Computed values

We ran r2SCAN on Li3Mg2Hf2O6N [C2/m] and found that its shear modulus is 53 GPa and its Young's modulus is 139 GPa.
We ran r2SCAN on Ba2La2NiAs4 [P21/c] (remark: the magnetic order is undecided) and found that its largest atomic moment is 0.23 μB, its magnetisation is 0.01 T, its size of the spin polarisation at Fermi level is 27 % and its lead of parallel spins over the best other order is 0.0 meV per magnetic atom.
We ran HSE06 on barium cuprate [Cmcm] and found that its volume is 18.0 Å³ per atom.
We ran r2SCAN+rVV10 on YPtTiTe5 [C2/m] and found that its calculated band gap is 0.00 eV.
When Li3BaHoO4 [P-42m] is calculated with r2SCAN, the energy of formation is -2.52 eV per atom.
When cavoite (CaV3O7) is calculated with r2SCAN+U, the volume is 13.0 Å³ per atom. Measurements on CaV3O7 (Pnma) find a volume of 12.97 Å³/atom (125 K, diffraction).
We ran r2SCAN on Zr3NbC4 [R-3m] and found that its volume is 12.6 Å³ per atom.
We ran r2SCAN+U on KLaFe12O20 [F23] and found that its magnetisation with spins free to turn is 0.00 T and its net moment per magnetic atom with spins free to turn is 0.00 μB.
We ran r2SCAN on BaCaSi [P-62m] and found that its net moment is 0.00 μB per atom.
We ran r2SCAN+rVV10 on Al4(P2S6)3 [C2] and found that its energy of formation is -0.63 eV per atom.
We ran r2SCAN+U on KV4O10 [Pma2] and found that its shear modulus is 22 GPa and its Young's modulus is 54 GPa.
We ran r2SCAN on Ge2NbO6 [Pc] and found that its volume is 10.1 Å³ per atom.